DFT results

Mg2VI6 (P-31m) was studied in rVV10, where its mean atomic volume equals 33.8 Å³/atom.
Within hybrid DFT (HSE06), Zr2RuSi2 (Immm) (+0.5% uniaxial strain along [001]) is found to have a mean atomic volume of 16.6 Å³/atom.
Within AM05, PtPdPb4 (P4/mmm) is found to have a mean atomic volume of 24.9 Å³/atom.
Within DFT (r2SCAN), PdMg5 (P-62m) is found to have a mean atomic volume of 19.4 Å³/atom.
Within MACE-MPA-0 (machine-learned potential), Na2NiSnTe4 (I-4) is found to have a mean atomic volume of 31.3 Å³/atom.
PbZn3Se3Te (Pmm2) was studied in DFT-LDA, where its mean atomic volume equals 26.5 Å³/atom.
VGa (Cmcm) was studied in DFT-LDA, where its mean atomic volume equals 13.4 Å³/atom.
Within DFT (PBEsol), MgHfAsP (P2/m) is found to have a mean atomic volume of 19.2 Å³/atom.
Pb3MgGeTe5 (R3m) was studied in PBEsol0, where its mean atomic volume equals 30.2 Å³/atom.
Within DFT (PBEsol), perovskite potassium tantalum oxide (+2% uniaxial strain along [111]) is found to have a mean atomic volume of 12.8 Å³/atom. In experiments on unstrained KTaO3 (Pm-3m), the volume is 12.69 Å³/atom (298 K, diffraction).
Ca2SrO3 (P-3m1) was studied in DFT (r2SCAN), where its mean atomic volume equals 15.0 Å³/atom.
Cs5AuO2Te (P4/mmm) was studied in DFT (r2SCAN), where its mean atomic volume equals 39.0 Å³/atom.
Within DFT (r2SCAN), In5Sb3Te3 (Pmm2) is found to have a mean atomic volume of 36.7 Å³/atom.
CaO (calcia) (at 8 GPa) was studied in DFT (r2SCAN), where its mean atomic volume equals 13.0 Å³/atom. Experiment gives CaO (Fm-3m) at ambient pressure a volume of 13.91 Å³/atom (diffraction).
Within HSEsol+SOC, Nb2Ru3 (I4/mmm) is found to have a mean atomic volume of 15.1 Å³/atom.
Co2NiSi3P6 (C2) was studied in DFT (r2SCAN), where its mean atomic volume equals 16.5 Å³/atom.